[HSE06@PBE] cubic cesium hexachlorogermanate (space group Fm3̄m, cubic), (111) face, 22.8-Å-thick slab: calculated band gap = 3.44 eV
[DFT-r2SCAN] orthorhombic WSiC₂ (space group Pmn2₁, orthorhombic): calculated band gap = 0.00 eV
[HSE06@PBE] GaAl2Sb3 (space group Imm2), (010) surface, 19.6 Å film: calculated band gap = 1.16 eV
[DFT-PBE] rhombohedral MgSnAs₂ (space group R3m, rhombohedral): calculated band gap = 0.00 eV
[HSE06+D3(BJ)] In2GaP2As (space group Imm2): calculated band gap = 0.96 eV
[DFT (LDA)] hexagonal ordered Hf₀.₅Zr₀.₅ (space group P6̄m2, hexagonal), (112̄0) face, 6.4-Å-thick slab: calculated band gap = 0.00 eV
[HSE06@PBE] tetragonal magnesium fluoride, (100) face, 9.3-Å-thick slab: calculated band gap = 8.74 eV [experimental value: bulk MgF2 (P42/mnm): band gap 12.2 eV]
[PBE+D3] hexagonal barium disilicide (space group P6/mmm, hexagonal), (112̄0) face, 8.2-Å-thick slab: calculated band gap = 0.00 eV [experimental value: bulk BaSi2 (Pnma): band gap 1.24 eV (diffuse reflectance)]
[DFT-HSE06] SnSi2Ge3 (space group Cmc21): calculated band gap = 0.81 eV
[DFT-HSE06] trigonal ordered MgS₀.₅Se₀.₅ (space group P3m1, trigonal), (112̄0) face, 10.3-Å-thick slab: calculated band gap = 3.89 eV
[DFT-PBE] monoclinic W₂Cr₅ (space group C2/m, monoclinic), (110) face, 8.0-Å-thick slab (remark: doubtful): calculated band gap = 0.00 eV
[HSE06@PBE] cubic ordered Cs₀.₂₅Rb₀.₇₅H (space group Pm3̄m, cubic): calculated band gap = 3.37 eV